Calculations on the (10-10) surface of NaBaBi in P-62m (14.8 Å film) with HSE06@PBE yield a theoretical energy gap of 0.8 eV. Calculations on triclinic TaNbRe₂Si₈ in P1̄, triclinic with DFT-PBEsol yield a DOS within ~0.4 eV of EF of 0.213 states/eV per atom. With r2SCAN+D3(BJ), we obtain for a neutral vacant nitrogen site (site 2 of 8) in triclinic Ge₄SnSiN₈ in P1, triclinic (28-site supercell) (remark: doubtful) a net spin magnetic moment per cell of 1 μ_B. Calculations on the (001) surface of CrB-type ZrNi (10.2 Å thick film) with DFT-PBEsol (remark: doubtful: it includes the strain energy of another functional's geometry) yield a specific surface energy of 2.3 J/m². Calculations on neutral hydrogen in an interstitial position in rhombohedral ScAl in R3̄m, rhombohedral (biaxially strained by +4.5% in the (111) plane, cell of 32 atoms) with DFT (LDA) yield a DOS within ~0.4 eV of EF of 0.645 states/eV per atom. With SevenNet-0 (machine-learned potential), we obtain for wolframite-type nickel tungstate a V/N of 11 Å³ per atom. Experimentally, it has a volume of 10.65 Å³/atom (diffraction). With DFT-PBEsol, we obtain for the (001) surface of PdTe2 in Pa-3 (13.5 Å film) (remark: doubtful: the k-mesh, or the interpolation on it, may be too coarse) a work function of 4.6 eV. Calculations on Ti3C2Ge in P63/mmc with DFT-PBEsol yield a DOS within ~0.4 eV of EF of 0.299 states/eV per atom. With HSEsol, we obtain for a (001) film of ScN (about 9 Å thick) a theoretical energy gap of 1.0 eV. With DFT-PBE, we obtain for neutral oxygen in an interstitial position in rhombohedral Al₂NP in R3̄m, rhombohedral (28-site supercell) a DOS within ~0.4 eV of EF of 0.141 states/eV per atom. Calculations on TiTaAl2 in Pmmm with DFT-PBEsol yield a V/N of 16 Å³ per atom. With DFT-PBEsol, we obtain for the (001) surface of orthorhombic NbIrSi in Pnma, orthorhombic (7.3 Å thick film) a ⟨dNN⟩ of 2.465 Å, a geometric slab thickness excluding atomic radii of 5.709 Å and a closest atom–atom distance of 2.356 Å.